- rhombohedral dimolybdenum nitride (space group R-3m), at 8 GPa: DFT (PBEsol) DOS within ~0.2 eV of EF 0.550 states/eV per atom, average electron speed at the Fermi level 4.254 10⁵ m/s
- rhombohedral palladium cobalt oxide (space group R-3m), on the lattice of RhPdO2: r2SCAN meta-GGA DOS within ~0.2 eV of EF 0.210 states/eV per atom, average electron speed at the Fermi level 4.216 10⁵ m/s, Drude plasma energy ħω_p averaged over directions 3.158 eV, Drude ħω_p (ab-plane component) 3.858 eV, bulk resistivity × MFP, directional mean 25.78 10⁻¹⁶ Ω m², bulk resistivity × MFP, basal plane 17.27 10⁻¹⁶ Ω m²; vs experimental value: unstrained CoPdO2 (R-3m): plasma energy = 4.09 eV (single crystal, in the basal plane, Drude fit to the optical conductivity)
- BaFe2C2 (space group I4/mmm), +1.5% biaxial strain in the (001) plane: DFT (PBEsol) DOS within ~0.2 eV of EF 0.566 states/eV per atom, E_strain 6.759 meV/atom, mean in-plane normal stress in the tension-positive convention 5.334 GPa
- trigonal TiSnS2Te2 (space group P3m1): PBEsol+SOC DOS within ~0.2 eV of EF 0.301 states/eV per atom
- tetragonal Au3AgZn2 (space group P4/mmm), on the lattice of Au3AgCu2: DFT (PBEsol) DOS within ~0.2 eV of EF 0.299 states/eV per atom
- hexagonal ZrMoSi (space group P-62m): HSE06 hybrid DFT DOS within ~0.2 eV of EF 0.835 states/eV per atom
- ε1-Cu3Ge (space group Pmmn), +1.5% biaxial strain in the (001) plane, other dimensions held: DFT (PBEsol) DOS within ~0.2 eV of EF 0.277 states/eV per atom, E_strain 5.254 meV/atom, mean in-plane normal stress in the tension-positive convention 4.461 GPa
- MoNiGa (space group P-62m): MS-B86bl DOS within ~0.2 eV of EF 1.173 states/eV per atom
- tetragonal CaPtAsN (space group P4/nmm): DFT (PBEsol) DOS within ~0.2 eV of EF 0.430 states/eV per atom
- ZrTiZn (space group I4mm): MS2 DOS within ~0.2 eV of EF 0.964 states/eV per atom, average electron speed at the Fermi level 2.869 10⁵ m/s
- ScCu2Ga4 (space group R-3m): r2SCAN meta-GGA DOS within ~0.2 eV of EF 0.263 states/eV per atom
- orthorhombic Hf2ZrAlC4 (space group Pmmm): HSE06 hybrid DFT DOS within ~0.2 eV of EF 0.318 states/eV per atom